Computed values

hybrid DFT (HSE06) gives Cu4S3O (space group I-42m) (at 2.5 GPa) (remark: without LO-TO splitting) a highest zone-center phonon of 418 cm⁻¹.

hybrid DFT (HSE06) predicts that ScHfMo4 (space group F-43m) (at 10 GPa) (remark: without LO-TO splitting) has a highest zone-center phonon of 352 cm⁻¹.

DFT-PBEsol gives tetragonal Mg4O3S (space group I-42m, no. 121) (external pressure of 12 GPa) (remark: without LO-TO splitting) a highest zone-center phonon of 605 cm⁻¹.

Experimentally, unstrained Al5C3N (P63mc) has a highest zone-centre phonon of 855 cm⁻¹ (powder, Raman backscattering). DFT-PBEsol predicts that hexagonal Al5C3N (space group P6_3mc, no. 186) (under uniaxial strain of -0.5% in the [11-20] direction) (remark: without LO-TO splitting) has a highest zone-center phonon of 864 cm⁻¹.

PET-OMat-S (machine-learned potential) gives monoclinic Zn2SnTe2Se2 (space group P2, no. 3) (external pressure of 6 GPa) (remark: without LO-TO splitting) a highest zone-center phonon of 228 cm⁻¹.

DFT-PBEsol gives tetragonal Zr2AuAg (space group I4/mmm, no. 139) (remark: without LO-TO splitting) a highest zone-center phonon of 212 cm⁻¹.

DFT (r2SCAN) gives tetragonal Sc2ZrIn (space group P4/mmm, no. 123) (+2% isotropic strain within the (001) plane) (remark: without LO-TO splitting) a highest zone-center phonon of 214 cm⁻¹.

PET-MAD-S 1.6 (machine-learned potential) predicts that monoclinic In2Al2N3As (space group Cm, no. 8) (remark: without LO-TO splitting) has a highest zone-center phonon of 675 cm⁻¹.

DFT-PBEsol predicts that tetragonal Sr2Ir2AlSi (space group P4mm, no. 99) (-3% isotropic strain within the (001) plane) (remark: without LO-TO splitting) has a highest zone-center phonon of 386 cm⁻¹.

DFT (r2SCAN) predicts that Al4GaNPAs3 (space group Cm) (remark: without LO-TO splitting) has a highest zone-center phonon of 692 cm⁻¹.

PET-OMat-S (machine-learned potential) gives Na2HgSiS4 (space group I-42m) (on the lattice of Ag2HgSiS4) (remark: without LO-TO splitting) a highest zone-center phonon of 524 cm⁻¹.

DFT (r2SCAN) predicts that hexagonal CuMgAs (space group P6_3mc, no. 186) (remark: without LO-TO splitting) has a highest zone-center phonon of 309 cm⁻¹.

DFT (r2SCAN) gives rhombohedral HgZn4STe4 (space group R3m, no. 160) (under uniaxial strain of +0.5% in the [1-100] direction) (remark: without LO-TO splitting) a highest zone-center phonon of 305 cm⁻¹.

PET-OMAD-S+D3(BJ) (machine-learned potential) gives orthorhombic MgZn5Se6 (space group Pmm2, no. 25) (remark: without LO-TO splitting) a highest zone-center phonon of 316 cm⁻¹.

DFT (LDA) predicts that ω-zirconium (remark: without LO-TO splitting) has a highest zone-center phonon of 148 cm⁻¹.

hybrid DFT (HSE06) gives Y3As2Bi (space group P-3m1) (remark: without LO-TO splitting) a highest zone-center phonon of 208 cm⁻¹.

r2SCAN+D3(BJ) gives trigonal TiW3S5Te3 (space group P3m1, no. 156) (remark: without LO-TO splitting) a highest zone-center phonon of 426 cm⁻¹.

When BiSbO4 (C2/c) is measured, the highest zone-centre phonon is 783 cm⁻¹ (powder, Raman). MACE-MPA-0 (machine-learned potential) gives BiSbO4 (space group Cm) (remark: without LO-TO splitting) a highest zone-center phonon of 699 cm⁻¹.

HSEsol gives Rh2In2Sn (space group P-3m1) (+1.5% biaxial strain in the (0001) plane) (remark: without LO-TO splitting) a highest zone-center phonon of 207 cm⁻¹.

DFT-PBEsol predicts that trigonal LaCoPoO6 (space group P312, no. 149) (remark: without LO-TO splitting) has a highest zone-center phonon of 640 cm⁻¹.

DFT (LDA) predicts that monoclinic Ti4SiO (space group P2/m, no. 10) (remark: without LO-TO splitting) has a highest zone-center phonon of 660 cm⁻¹.

DFT (r2SCAN) predicts that orthorhombic SrCaRh4Sn4 (space group Cmmm, no. 65) (under uniaxial strain of +3% in the [001] direction) (remark: without LO-TO splitting) has a highest zone-center phonon of 224 cm⁻¹.

DFT-PBEsol gives Ca2AuMg (space group P4/mmm) (remark: without LO-TO splitting) a highest zone-center phonon of 258 cm⁻¹.

DFT (LDA) gives hexagonal SnWS2Se2 (space group P-6m2, no. 187) (remark: without LO-TO splitting) a highest zone-center phonon of 364 cm⁻¹.

hybrid DFT (HSE06) gives tetragonal Pb5SSe3Te (space group I4mm, no. 107) (under uniaxial strain of -0.75% in the [001] direction) (remark: without LO-TO splitting) a highest zone-center phonon of 203 cm⁻¹.

DFT (r2SCAN) gives tetragonal Zr2As (space group I4/mmm, no. 139) (external pressure of 8 GPa) (remark: without LO-TO splitting) a highest zone-center phonon of 288 cm⁻¹.

hybrid DFT (HSE06) gives tetragonal Sr2FeO2F2 (space group I4/mmm, no. 139) (remark: without LO-TO splitting) a highest zone-center phonon of 484 cm⁻¹.

PET-OMat-S (machine-learned potential) predicts that monoclinic Ir3Ni2 (space group C2/m, no. 12) (remark: without LO-TO splitting) has a highest zone-center phonon of 223 cm⁻¹.

DFT (r2SCAN) predicts that monoclinic CsRbH2S2 (space group Pm, no. 6) (+0.75% isotropic strain within the (100) plane) (remark: doubtful: the differences between the cells may be largely numerical noise or rounding; without LO-TO splitting) has a highest zone-center phonon of 2661 cm⁻¹.

DFT-PBEsol predicts that cubic TaAgCu4 (space group F-43m, no. 216) (remark: without LO-TO splitting) has a highest zone-center phonon of 373 cm⁻¹.

DFT-PBEsol predicts that monoclinic Sn5Te (space group C2/m, no. 12) (remark: without LO-TO splitting) has a highest zone-center phonon of 101 cm⁻¹.

DFT-PBEsol gives tetragonal GaAl6P7 (space group I-4m2, no. 119) (remark: without LO-TO splitting) a highest zone-center phonon of 481 cm⁻¹.